First-principles data

## monoclinic BaNi2Ga2O7 in C2/c, #15
PBE+U results
average volume per atom: 15.3 Å³/atom

## orthorhombic CuBiF4 in Cmmm, #65
DFT (PBEsol) results
average volume per atom: 15.2 Å³/atom

## orthorhombic ordered In0.5Ga0.5P0.5Sb0.5 in Pmm2, #25, under biaxial strain of +2% in the (001) plane
DFT (LDA) results
average volume per atom: 26.7 Å³/atom

## CdCl2 in R-3m, +1.5% biaxial strain in the (0001) plane
DFT (LDA) results
average volume per atom: 23.8 Å³/atom
observed: unstrained CdCl2 (R-3m): volume 24.94 Å³/atom (diffraction)

## Sb in Pm-3m, at 1.5 GPa
DFT (PBE) results
average volume per atom: 29.3 Å³/atom
observed: Sb (Pm-3m) at ambient pressure: volume 31.55 Å³/atom (diffraction)

## tetragonal NbRh in P4/mmm, #123
MACE-MPA-0 (machine-learned potential) results
average volume per atom: 16.0 Å³/atom
observed: volume 15.38 Å³/atom (diffraction)

## TaSiC2 in P3m1, P3m1 order with 38% unlike pairs
DFT (PBE) results
average volume per atom: 12.4 Å³/atom

## CdCu2ZnO4 in Pmm2
MACE-MPA-0 (machine-learned potential) results
average volume per atom: 10.9 Å³/atom

## Pd2Ni6Ge7Si in Pm, +1% biaxial strain in the (001) plane
DFT (PBEsol) results
average volume per atom: 13.8 Å³/atom

## trigonal Nb4CP3 in P3m1, #156
PET-MAD-S 1.6 (machine-learned potential) results
average volume per atom: 14.9 Å³/atom

## Hf3Nb2O10 in I4/mmm
PET-MAD-S 1.6 (machine-learned potential) results
average volume per atom: 10.6 Å³/atom

## orthorhombic Ti4VCN4 in Immm, #71, under biaxial strain of +0.8% in the (001) plane
MACE-MPA-0 (machine-learned potential) results
average volume per atom: 9.5 Å³/atom

## hexagonal Gd3RuIr in P6_3/m, #176
PBE+U results
average volume per atom: 24.6 Å³/atom

## K3TaNb2O9 in P4mm
SevenNet-0 (machine-learned potential) results
average volume per atom: 13.5 Å³/atom

## SrScCu10 in P6/mmm, -3% uniaxial strain along [0001]
PET-OMat-S (machine-learned potential) results
average volume per atom: 14.9 Å³/atom

## GaAl2N3 in P3m1, +0.75% biaxial strain in the (10-10) plane
DFT (PBE) results
average volume per atom: 11.2 Å³/atom

## hexagonal ScZnSi in P-6m2, #187
PET-OMat-S (machine-learned potential) results
average volume per atom: 17.0 Å³/atom

## rhombohedral AgCoO2 (silver cobalt oxide) in R-3m, #166, uniaxially strained by +0.75% along [0001]
DFT (r2SCAN) results
average volume per atom: 10.9 Å³/atom

## orthorhombic GeSi2O6 in C222, #21, under biaxial strain of +1.5% in the (001) plane
PBE+D3(BJ) results
average volume per atom: 14.8 Å³/atom

## orthorhombic zinc monoantimonide, external pressure of 4 GPa
DFT (LDA) results
average volume per atom: 21.7 Å³/atom
observed: ZnSb (Pbca) at ambient pressure: volume 24.41 Å³/atom (diffraction)

## tetragonal CdPbP2 in P-4m2, #115, external pressure of 2 GPa
DFT (PBE) results
average volume per atom: 26.8 Å³/atom

## tetragonal yttrium niobate in I4_1/a, #88, external pressure of 5 GPa
DFT (PBEsol) results
average volume per atom: 11.7 Å³/atom
observed: YNbO4 (C2/c) at ambient pressure: volume 12.36 Å³/atom (diffraction)

## monoclinic Sb4OSe4Te in Cm, #8, under biaxial strain of -1% in the (100) plane
PBE+D3(BJ) results
average volume per atom: 26.1 Å³/atom

## tetragonal RuS2 (ruthenium disulphide) in P4_2/mnm, #136
PET-MAD-S 1.6 (machine-learned potential) results
average volume per atom: 17.4 Å³/atom
observed: RuS2 (Pa-3): volume 14.72 Å³/atom (diffraction)

## monoclinic AgCuO2 in C2/m, #12
PBE+rVV10L results
average volume per atom: 12.3 Å³/atom
observed: AgCuO2 (R-3m): volume 12.39 Å³/atom (diffraction)

## monoclinic Pt3CoGeSi3 in Pm, #6, external pressure of 16 GPa
DFT (PBE) results
average volume per atom: 13.7 Å³/atom

## AuBS2 in Pmc21
rev-vdW-DF2 results
average volume per atom: 19.6 Å³/atom

## rhombohedral ordered Hg0.5Zn0.5Se0.5Te0.5 in R3m, #160, under biaxial strain of -3% in the (10-10) plane
DFT (PBEsol) results
average volume per atom: 27.6 Å³/atom

## monoclinic PbZrTa2Se8 in Cm, #8
DFT (PBEsol) results
average volume per atom: 27.9 Å³/atom

## hexagonal GdRu3Si2 in P6/mmm, #191
DFT (PBEsol) results
average volume per atom: 15.8 Å³/atom

## tetragonal ordered Ga0.25Al0.75N in P-4m2, #115, external pressure of 10 GPa
MACE-MPA-0+D3(BJ) (machine-learned potential) results
average volume per atom: 10.2 Å³/atom

## monoclinic SnPbSSe in Pm, #6, uniaxially strained by -2.25% along [010]
DFT (LDA) results
average volume per atom: 24.7 Å³/atom